DFT results

crystal & space group & system & experimental value & functional & remark & result \\
\hline
Ni2AgSn & P63/mmc & - & - & BEEF-vdW & - & calculated electronic band gap 0.00 eV \\
rock-salt PbSe & Fm$\bar{3}$m, cubic & -2.4% biaxial strain in the (110) plane & unstrained PbSe (Fm-3m): volume 28.67 Å³/atom (298 K, diffraction) & r2SCAN & - & volume per atom 28.6 Å³ per atom \\
AgCu2PS4 & I-42m & - & - & r2SCAN+D4 & - & volume per atom 18.2 Å³ per atom \\
Ag$_2$ZnIn & Cmmm, orthorhombic & - & - & PBEsol & - & mean density of states in a window of roughly ±0.2 eV centred on E$_F$ 0.262 states/eV per atom; average Fermi velocity 10.80 10⁵ m/s; Voigt–Reuss–Hill shear modulus 17.34 GPa; VRH-averaged elastic modulus E 48.92 GPa; Poisson's ratio (Hill) 0.411; polycrystalline P-wave velocity 3.481 km s⁻¹ \\
Na2Be2AsP & C2/m & - & - & HSE06 & - & directionally averaged hole effective mass (harmonic mean) 0.371 m_0; Voigt–Reuss–Hill shear modulus 38.73 GPa; VRH-averaged elastic modulus E 92.67 GPa; ω$_{max}$(Γ) of the simulation cell 653.4 cm-1; enthalpy of mixing ΔH$_{mix}$ from the P63/mmc end members NaBeP and NaBeAs 2.955 meV atom⁻¹; Poisson's ratio (Hill) 0.197 \\
Hf2VAu & P4/mmm & - & - & PBEsol & without LO-TO splitting & highest Γ-point phonon frequency 234 cm-1 \\
La$_2$Pd$_2$PSbO$_2$ & P4mm, tetragonal & - & - & PBEsol & - & mean density of states in a window of roughly ±0.2 eV centred on E$_F$ 0.432 states/eV per atom; Voigt–Reuss–Hill shear modulus 37.12 GPa; VRH-averaged elastic modulus E 97.56 GPa; C$_{11}$ 162.6 GPa; C$_{12}$ 60.51 GPa; C$_{13}$ 70.64 GPa \\
pyrite-type PdN$_2$ & - & - & - & r2SCAN & - & calculated electronic band gap 0.20 eV \\
Al$_2$Ge$_2$O$_7$ & C2/m, monoclinic & - & - & HSE06 & - & formation energy from the elements -2.26 eV per atom \\
Co$_2$AlGe & P4/mmm, tetragonal & - & - & LDA (VWN) & - & magnetization M 0.23 μB per atom \\
RuGa$_3$ & P4$_2$/mnm, tetragonal & - & - & HSE06 & doubtful: two programs disagree under PBEsol & ρ 7.356 g/cm3 \\
Nb$_3$Au$_2$ & I4/mmm, tetragonal & +2.4% biaxial strain in the (001) plane & - & LDA & - & mean density of states in a window of roughly ±0.2 eV centred on E$_F$ 0.650 states/eV per atom; strain energy per atom 18.19 meV atom⁻¹; average in-plane stress (σ$_{xx}$ + σ$_{yy}$)/2 (tensile > 0) 7.119 GPa \\